Calculated properties

GaAlPAs in R3m, +0.5% biaxial strain in the (11-20) plane by PBEsol (remark: doubtful) -> direction-averaged optical dielectric constant 10.57, direction-averaged n(0) 3.252
orthorhombic SnSiSe2F2 in Pmn21, in the SnSiS2F2 lattice by rev-vdW-DF2 -> mean nearest-neighbor separation 2.073 angstrom, mean first-shell distance at the Se site 2.345 angstrom
triclinic CdZnPt2F12 in P-1, -3% biaxial strain parallel to (001) by PBE+rVV10L -> computed bandgap energy 1.99 eV
cubic Ba2TiSnO6 in Fm-3m by PBE -> electron effective mass m* 0.47 mₑ
AlB2-type CrB2, 4 GPa by PBEsol -> net spin moment 0.28 μB/atom
rhombohedral GaBN2 in R3m by PBEsol -> C13 113.1 GPa, C33 660.7 GPa, C44 132.6 GPa, Poisson's ratio ν_H in the Hill approximation 0.269, empirically estimated Vickers hardness 20.28 GPa, aggregate compressional wave velocity V_P 8.983 km/s
cubic W3GaN in Pm-3m by PET-OMat-S (machine-learned potential) -> V/N 14.0 Å³ per atom
tetragonal Pb2RuTaO6 in P4/mmm, [001] axis strained uniaxially by +1% by MACE-MPA-0 (machine-learned potential) -> strain energy per atom 0.707 meV atom⁻¹, axial stress under uniaxial loading (tensile positive) 1.667 GPa
hcp Cd in P63/mmc by PET-OMat-S (machine-learned potential) -> G_VRH 8.05 GPa, polycrystalline Young's modulus (Hill) 22.68 GPa, C11 60.50 GPa, C12 44.59 GPa, C13 33.90 GPa, C33 41.90 GPa; vs experimental value: shear modulus = 24.52 GPa (hcp (A3)), Young's modulus = 55 GPa (close-packed hexagonal), C11 = 114.1 GPa (hcp (Mg type), single crystal), C12 = 39.8 GPa (single crystal, 298 K), C13 = 39.9 GPa (single crystal, 300 K), C33 = 51.4 GPa (single crystal, 298 K)
Al2InN3 in C2/m by PBEsol -> theoretical density 5.920 g/cm3, mean nearest-neighbor separation 2.076 angstrom, cell length a 15.70 angstrom, b lattice parameter 3.009 angstrom, c-axis lattice parameter 5.306 angstrom, lattice angle β of the conventional cell 109.3 deg
willemite-II Si3N4, -1.5% biaxial strain parallel to (110) by GLLB-SC (remark: doubtful) -> direction-averaged hole mass m_h (harmonic mean) 1.427 mₑ
β-Mg3As2 in P-3m1 by LAK -> V/N 21.4 Å³ per atom; vs experimental value: Mg3As2 (Pn-3m): volume = 22.70 Å³/atom (diffraction)
monoclinic In2Al2PSbAs2 in C2 by PET-OMAD-S (machine-learned potential) -> minimum optical phonon frequency ω_min at the Γ point (imaginary modes negative) 54.56 cm⁻¹
rock-salt YSb by r2SCAN -> V/N 29.9 Å³ per atom; vs experimental value: volume = 29.28 Å³/atom (diffraction)
V2WTa in Fm-3m by vdW-DF (remark: without LO-TO splitting) -> highest optical phonon frequency at Γ 258 cm⁻¹
orthorhombic Al8As7P in Pmm2 by PBE -> computed minimum vertical band gap 1.571 eV
InSe, 2D sheet, uniaxial Δa/a_0 = +1%, with a the shortest lattice vector by HSE06 -> computed bandgap energy 2.40 eV
Hf3Nb2Al3 in P63/mcm by PET-OMAD-S (machine-learned potential) (remark: without LO-TO splitting) -> highest optical phonon frequency at Γ 338 cm⁻¹
SnO, 2D sheet by MACE-MPA-0 (machine-learned potential) (remark: without LO-TO splitting) -> highest optical phonon frequency at Γ 410 cm⁻¹
cubic Fe3O4, [001] axis strained uniaxially by -2% by PBEsol -> V/N 10.0 Å³ per atom; vs experimental value: unstrained Fe3O4 (Fd-3m): volume = 10.58 Å³/atom (diffraction)
Ga2AlAsSb2 in Imm2 by PBE -> V/N 27.9 Å³ per atom
BaCl2 in P-3m1 by PBE+D3(BJ) -> bulk modulus 14 GPa; vs experimental value: BaCl2 (Pnma): bulk modulus = 47.2 GPa
rhombohedral Al4As3Sb in R3m, +2% biaxial strain parallel to (0001) by PBE -> strain energy per atom 8.109 meV atom⁻¹, avg. in-plane stress (+ = tension) 2.534 GPa
orthorhombic P2S5 in Fdd2 by PBEsol -> computed bandgap energy 1.46 eV
rhombohedral Sn5GeSi4 in R3m, +2% biaxial strain parallel to (11-20) by GFN1-xTB (tight binding) -> V/N 28.2 Å³ per atom
orthorhombic ScInGaN3 in Imm2, -1.2% biaxial strain parallel to (001) by PBEsol -> V/N 13.5 Å³ per atom
cubic SbO2 in Fm-3m, 16 GPa by optB88-vdW -> electronic density of states at the Fermi level N(E_F) 0.449 states/eV per atom, average Fermi velocity 4.087 10⁵ m/s
monoclinic HfTiO4 in P21/c, [100] axis strained uniaxially by +2% by r²SCANh -> computed bandgap energy 3.46 eV; vs experimental value: HfTiO4 (orthorhombic, Pbcn): optical gap = 3.42 eV (film, annealed, indirect allowed transition, XPS Hf:Ti 0.38:0.62, optical absorption)
tetradymite-type Sb2SeTe2, [11-20] axis strained uniaxially by +3% by PBE+D3(BJ) -> strain energy per atom 4.649 meV atom⁻¹, axial stress under uniaxial loading (tensile positive) 1.660 GPa
Ti2CSn MAX phase, -0.8% biaxial strain parallel to (0001) by PET-MAD-S 1.6 (machine-learned potential) -> strain energy per atom 1.593 meV atom⁻¹, avg. in-plane stress (+ = tension) -2.161 GPa
rhombohedral Ta3C2 in R3m by PET-OMAD-S (machine-learned potential) -> enthalpy of formation -0.60 eV per atom
monoclinic RbKCoF5 in C2/m by r2SCAN -> net spin moment 0.00 μB/atom